RuPtNi₂ intermetallic (R-3m, no. 166); DFT-PBEsol; V/N: 12.5 Å3/atom
YCr₅Fe₇ intermetallic (Imm2, no. 44), (001)-plane biaxial strain: +2%; DFT-PBEsol; V/N: 12.2 Å3/atom
magnesium scandium hafnium oxide (MgSc₂HfO₆) (P-3m1, no. 164); MACE-MPA-0 (machine-learned potential) (remark: doubtful: it relaxed to a cell whose proportions differ from the given one's by over 8%); V/N: 12.6 Å3/atom
ordered Zr₀.₂Ti₀.₈N (R-3m, no. 166), (10-10)-plane biaxial strain: +0.8%; PET-OMat-S (machine-learned potential); V/N: 10.2 Å3/atom
WVO4 (Pmn21); DFT-PBE; V/N: 10.8 Å3/atom
tungsten molybdenum rhenium selenide (W₂MoReSe₈) (Pmm2, no. 25); DFT (LDA); V/N: 19.4 Å3/atom
barium lead tin oxide (Ba₂PbSnO₆) (P4/mmm, no. 123); DFT-PBEsol; V/N: 15.0 Å3/atom
Ag₆AlPb intermetallic (Pmm2, no. 25); DFT (LDA); V/N: 17.2 Å3/atom
C11b NbSi₂, (001)-plane biaxial strain: -0.5%; DFT-PBE; V/N: 14.7 Å3/atom [observed: unstrained NbSi2 (P6222): volume = 14.60 Å³/atom (diffraction)]
titanium chromium molybdenum nitride (Ti₄CrMoN₆) (C2/m, no. 12), [100] axis strained uniaxially by +2.4%; CHGNet 0.3.0 (machine-learned potential); V/N: 9.6 Å3/atom
Rb2PbClF6 (Fm-3m); DFT (r2SCAN); V/N: 21.7 Å3/atom
SrTiO3 (Amm2); DFT-PBE; V/N: 12.3 Å3/atom [observed: SrTiO3 (Pm-3m): volume = 11.91 Å³/atom (diffraction)]